DFT results

Crystal  Space group  Case  Method  Remark  Cell volume per atom [A^3/atom]  experiment
Ag  Im-3m  -  PBE+D3  -  17.1  Ag (Fm-3m): volume 16.87 Å³/atom (diffraction)
Si2N2O  No. 36  at 4 GPa  PET-OMAD-S (machine-learned potential)  -  11.6  Si2N2O (Cmc21) at ambient pressure: volume 11.82 Å³/atom (diffraction)
GaAs  P63/mmc  -  GGA-PBE  -  19.8  GaAs (F-43m): volume 22.59 Å³/atom (diffraction)
AlB5N6  No. 6  -  vdW-DF-C09  doubtful: it relaxed to a cell whose proportions differ from the given one's by over 8%  8.6  -